Crystal; Symmetry; Case; experimental value; Theory; Remark; Volume [A^3/atom]
Fe2CoNi; P4mm; -0.75% uniaxial strain along [100]; -; DFT-PBEsol; -; 10.7
tetragonal CaSrHf2O6; P4/mmm; under 10 GPa pressure; -; DFT-PBEsol; -; 12.9
monoclinic ScAlO3 (scandium aluminate); C2/m; -; ScAlO3 (Pnma): volume = 9.30 Å³/atom (diffraction); DFT-PBE; -; 10.7
Ba2TiZrO6; P4/mmm; at 12 GPa; -; rigid-ion Morse (force field); -; 13.0
tetragonal ordered InAs0.5P0.5; P-4m2; -; -; rSCAN; -; 26.9
orthorhombic Pd5IrGeSi2; Amm2; (010) biaxial strain, ε = -1.5%; -; PET-OMAD-S (machine-learned potential); -; 14.1
tetragonal Cd2VO4; I4/mmm; -; -; DFT-PBEsol; doubtful; 11.7
L10 NiZn; P4/mmm; -; volume = 12.19 Å³/atom (diffraction); optB88-vdW; -; 12.1
trigonal ordered Ga0.5Al0.5N; P3m1; -; -; PET-OMat-S (machine-learned potential); -; 11.2
rhombohedral Li8HfO6; R-3; -; -; DFT-PBEsol; -; 8.7
Ag (silver); -; -; volume = 17.06 Å³/atom (diffraction); DFT (r2SCAN); -; 17.3
orthorhombic LaAlO3 (lanthanum aluminate); Imma; -; LaAlO3 (Pm-3m): volume = 11.08 Å³/atom (diffraction); DFT-PBE; -; 11.1
gamma-titanium aluminide; -; -; -; DFT-PBE; -; 16.2
orthorhombic ErFeB4; Pbam; -; -; DFT-PBE; -; 9.3
orthorhombic MgPdMnO4; Imma; -; -; PBE+U; -; 11.6
trigonal Mg3PSb; P3m1; under 2 GPa pressure; -; RPBE; -; 23.1